First-principles data

Task: estimate the r²SCAN+D4 result for the (010) surface of cesium potassium bromide (CsK2Br3) [#71] (10.3 Å thick).
Answer: electron affinity 1.0 eV

Task: estimate the rVV10 result for ordered InSbS1.5Te1.5 [#160].
Answer: bulk modulus B 36 GPa

Q: What does HSE06 give for the Pt-Zn compound Pt7Zn2 [#162]?
A: The volume per atom is 15 Å^3/atom.

Q: What does r2SCAN give for a neutral vacancy on the Sc sublattice (V_Sc) in scandium iridium indium oxide (Sc2IrInO8) [#65] (24-atom simulation cell) (remark: doubtful: the average over energy may be far from the value at the Fermi level itself, and can even change the other way)?
A: The DOS within ~0.4 eV of EF is 0.433 states/eV per atom.

Task: estimate the PBEsol result for a neutral vacancy on the Ca sublattice (V_Ca) (8-fold site) in CCaO3-IIIb [#2] (40-atom simulation cell) (remark: doubtful: this method may have relaxed the cell to another structure than the given one).
Answer: computed width of the largest electronic gap close to EF 4.993 eV and computed energy separation between the highest filled and lowest empty states 0.000 eV

Task: estimate the MEAM (force field) result for the (10-10) surface of Fe [P6/mmm] (7.8 Å film).
Answer: specific surface energy 2.0 J m⁻²
Experiment gives Fe (δ, Im-3m) a mean surface energy of 1.91 J/m² (at melting point, in argon, zero creep).

Task: estimate the HSE06 result for a Bi-on-Te substitution (Bi_Te) (site 3 of 7) in ordered Hg0.125Zn0.875Se0.125Te0.875 [#6] (1-in-14 replacement).
Answer: computed energy separation between the highest filled and lowest empty states 0.000 eV

Task: estimate the PET-MAD-S 1.6 (machine-learned potential) result for indium selenide (In3Se4) [#227].
Answer: VRH shear modulus G 15.26 GPa, aggregate Young's modulus Y (VRH) 41.77 GPa, elastic stiffness c11 66.47 GPa, elastic stiffness c12 46.46 GPa, elastic stiffness c44 20.24 GPa and highest Γ-point phonon frequency of the simulation cell 181.3 cm⁻¹

Task: estimate the HSE06 result for the (010) surface of Ca-Sc-Ni-Al compound CaScNi2Al4 [#38] (8.0 Å thick).
Answer: computed band gap 0.0 eV

Task: estimate the HSE12 result for the Ru-Al compound Ru2Al3 [#139].
Answer: DOS within ~0.4 eV of EF 0.172 states/eV per atom

Task: estimate the PBEsol+D3(BJ) result for a neutral Se antisite on the Hg site (Se_Hg) (next to 2 Se) in cesium mercury selenide (Cs2Hg3Se4) [#12] (36-atom supercell, elemental reference states) (remark: doubtful: it includes the strain energy of another functional's geometry).
Answer: formation energy E_f 1.1 eV

Q: What does r2SCAN give for S substituting for Se in NpOSe [P4/nmm] (1 in 8)?
A: The net spin magnetisation per cell is 24.02 μB and the highest spin moment of any atom is 2.813 μB.

Q: What does MACE-MPA-0 (machine-learned potential) give for the Fe-Co-Pt-Ni compound Fe3CoPt4Ni6 [#6]?
A: The ΔH_mix relative to Co2Pt2Ni3 (R-3m) and Fe2Pt2Ni3 (R-3m) is -5.063 meV atom⁻¹.

Task: estimate the SG4 result for a (100)-cut slab of Rh-Pt compound Rh3Pt7 (thickness ≈ 14 Å, indexed as {110} in the underlying cubic cell).
Answer: computed band gap 0.0 eV

Q: What does HSE12s give for the (110) surface of Ir-Co-Ga compound IrCo2Ga [#216] (4.1 Å thick)?
A: The computed band gap is 0.0 eV.

Task: estimate the PBEsol result for Cs3FH2(100) [#139] (4.3 Å thick).
Answer: electron affinity 0.7 eV

Q: What does r2SCAN give for a neutral vacancy on the Ta sublattice (V_Ta) in Ta-Cr-Fe compound Ta2CrFe [#225] (32-atom simulation cell) (remark: doubtful)?
A: The net spin magnetisation per cell is 19.63 μB.

Task: estimate the HSE06 result for Ge2ZrF8 [C2/m].
Answer: computed band gap 5.6 eV

Q: What does PBEsol give for a neutral C-on-N antisite (site 3 of 3) in Ta4Nb4CN3 [P3m1] (48-atom cell, from the pure elements)?
A: The formation energy E_f is 0.8 eV.

Task: estimate the PET-OMat-S (machine-learned potential) result for MgCu2O3 [Pmmn].
Answer: volume per atom 10 Å^3/atom
Measurements on it find a volume of 9.94 Å³/atom (diffraction).

Q: What does r2SCAN give for Cu substituting for Ir in SrLaIr2Ga2 [P-3m1] (1 in 8)?
A: The DOS within ~0.4 eV of EF is 0.562 states/eV per atom.

Q: What does vdW-DF give for LuCd8S9 [Cm] (middle pair) (remark: doubtful: it includes the strain energy of another functional's geometry)?
A: The E_int of the pair (< 0 for attraction) is 0.352 eV.

Q: What does HSE06 give for the Sr-Cu-In compound SrCuIn3 [#107] (remark: doubtful: it includes the strain energy of another functional's geometry)?
A: The formation energy from the elements is -0.3 eV/atom.

Task: estimate the PET-OMat-S (machine-learned potential) result for the (001) surface of iridium platinum boride (IrPt2B2) [#12] (10.8 Å thick).
Answer: specific surface energy 1.4 J m⁻²